First-principles data

* Ta3V5O20 [P1]: r²SCAN+U (remark: without LO-TO splitting) highest phonon wavenumber at q = 0 (without LO–TO splitting) 1064 1/cm
* rhombohedral NiHfO3 [R3c]: r²SCAN+U (remark: without LO-TO splitting) highest phonon wavenumber at q = 0 (without LO–TO splitting) 751 1/cm
* rhombohedral Na11AgAl4F24 [R3]: DFT-r2SCAN (remark: without LO-TO splitting) highest phonon wavenumber at q = 0 (without LO–TO splitting) 624 1/cm
* tetragonal HgZn4Si5As10 [I-4]: r²SCANh (remark: without LO-TO splitting) highest phonon wavenumber at q = 0 (without LO–TO splitting) 414 1/cm
* orthorhombic MgAl2Ti3O10 [Amm2]: DFT-HSE06 (remark: without LO-TO splitting) highest phonon wavenumber at q = 0 (without LO–TO splitting) 845 1/cm
* triclinic ZrMo4O14 [P-1]: r²SCAN+rVV10 (remark: without LO-TO splitting) highest phonon wavenumber at q = 0 (without LO–TO splitting) 1003 1/cm
* triclinic Bi17W3O33 [P1]: r²SCAN+U (remark: without LO-TO splitting) highest phonon wavenumber at q = 0 (without LO–TO splitting) 849 1/cm
* cubic Sc3Cu3Sb4 [I-43d]: DFT-r2SCAN (remark: without LO-TO splitting) highest phonon wavenumber at q = 0 (without LO–TO splitting) 238 1/cm
* triclinic Y2Zr3O9 [P-1]: DFT-r2SCAN (remark: without LO-TO splitting) highest phonon wavenumber at q = 0 (without LO–TO splitting) 825 1/cm
* monoclinic Mn3TiO8 [Pm]: r²SCAN+U (remark: without LO-TO splitting) highest phonon wavenumber at q = 0 (without LO–TO splitting) 810 1/cm
* Gd7ScW12O48 [R3]: DFT-HSE06 (remark: without LO-TO splitting) highest phonon wavenumber at q = 0 (without LO–TO splitting) 1035 1/cm
* triclinic Tl2Hg4AlCl9 [P1]: HSEsol (remark: without LO-TO splitting) highest phonon wavenumber at q = 0 (without LO–TO splitting) 507 1/cm
* HfTi2O6 [Pbcn]: DFT-HSE06 (remark: without LO-TO splitting) highest phonon wavenumber at q = 0 (without LO–TO splitting) 900 1/cm
* rhombohedral CaScTa2O3N3 [R3]: DFT-HSE06 (remark: without LO-TO splitting) highest phonon wavenumber at q = 0 (without LO–TO splitting) 956 1/cm
* orthorhombic Ba2SiO4: r²SCAN0 (remark: without LO-TO splitting) highest phonon wavenumber at q = 0 (without LO–TO splitting) 964 1/cm [experiment: highest zone-centre phonon = 910 cm⁻¹ (powder, Raman)]
* ZnGa5Al6Nb3O24 [Cm]: DFT-r2SCAN (remark: without LO-TO splitting) highest phonon wavenumber at q = 0 (without LO–TO splitting) 839 1/cm